Calculated properties

- rhombohedral B$_{3}$Al$_{2}$N$_{3}$P$_{2}$ (R3m, No. 160): GGA-PBEsol V/N 10 Å³ per atom
- rhombohedral Na$_{2}$PbGeBr$_{6}$ (R3, No. 146), P = 3 GPa: HSE06 theoretical minimum direct band gap 2.962 eV
- monoclinic ordered Zr$_{0.5}$Ti$_{0.5}$Zn$_{5}$ (C2/m, No. 12): PET-OMat-S (machine-learned potential) transverse sound velocity v$_{t}$ of the polycrystalline aggregate 2.609 km s⁻¹, elastic-constant Debye temperature T$_{D}$ 345.7 K
- trigonal ordered Cd$_{0.75}$Zn$_{0.25}$S$_{0.75}$Te$_{0.25}$ (P3m1, No. 156), +1.5% (0001) biaxial strain: PET-OMat-S (machine-learned potential) V/N 27 Å³ per atom
- orthorhombic VIr (Pmma, No. 51): PET-OMAD-S (machine-learned potential) V/N 13 Å³ per atom; vs lab value: VIr (P4/mmm): volume 13.79 Å³/atom (diffraction)
- ZnGaAlS2O2 (C2), -1% biaxial strain in the (001) plane: LDA strain energy 1.864 meV atom⁻¹, direction-averaged in-plane stress σ$_{ip}$ (positive for tension) -1.921 GPa
- tetragonal Ti$_{2}$Ge (I4/mmm, No. 139): r²SCAN ρ$_{ab}$ (phonon-limited, 300 K) 65.47 μΩ cm, phonon resistivity ρ$_{ph}$ parallel to c at T = 300 K 33.74 μΩ cm, λ$_{ep}$ 0.259, electronic MFP λ$_{e}$ (T = 300 K) 6.834 nm
- tetragonal HfPbO$_{4}$ (I4$_{1}$md, No. 109): GGA-PBEsol (remark: doubtful: the cell and its end members may not have kept one structure) enthalpy of mixing ΔH$_{mix}$ from the P42/mnm end members PbO$_{2}$ and HfO$_{2}$ 36.72 meV atom⁻¹
- orthorhombic Ca$_{2}$Pt$_{5}$AuAl$_{4}$ (Cmmm, No. 65), -0.75% [001] uniaxial strain: GGA-PBEsol strain energy 0.718 meV atom⁻¹, axial stress under uniaxial loading (tensile positive) -1.766 GPa
- MoPt2Zn (P4/mmm): HSE06 lowest zone-centre optic mode frequency (negative when imaginary) 91.61 cm-1
- monoclinic Mg$_{2}$Rh (C2/c, No. 15): WC density of electronic states g(E) within roughly 0.2 eV on either side of the Fermi level 0.446 states/eV per atom
- cubic iron disilicide (FeSi$_{2}$) (Fm$\bar{3}$m, No. 225): PBEsol+DMFT largest paramagnetic-state d-shell local moment at long times 0.301 μB, largest instantaneous d-electron local moment 1.602 μB, quasiparticle mass renormalization 1.345
- normal spinel magnesium aluminate, -0.8% (111) biaxial strain: HSE06 theoretical energy gap 7.3 eV
- rhombohedral vanadium aluminum carbide (V$_{2}$AlC) (R$\bar{3}$m, No. 166): HSE06 density of electronic states g(E) within roughly 0.2 eV on either side of the Fermi level 0.682 states/eV per atom, mean Fermi speed 3.082 10⁵ m/s
- tetragonal CdPbS$_{2}$ (P4/mmm, No. 123): r²SCAN V/N 24 Å³ per atom
- tetragonal ZrTi$_{2}$Si$_{2}$ (P4/mbm, No. 127): BEEF-vdW ΔH$_{f}$ -0.7 eV per atom